Calculated properties

## InGaS3 in Cm
LDA results
computed min. direct gap: 1.202 eV
expt.: InGaS3 (P61): band gap = 2.73 eV (imaging spectroscopic ellipsometry)

## In2GaBAs4 in I-4, no. 82, +2% biaxial strain in the (100) plane
PBEsol results
computed min. direct gap: 0.189 eV

## TaSbSe5 in I4mm, no. 107
rSCAN results
DOS within ~0.2 eV of EF: 0.424 states/eV per atom

## HgZnSe2 in P3m1, +1% biaxial strain in the (0001) plane, other dimensions held
LDA results
computed bandgap energy: 0.0 eV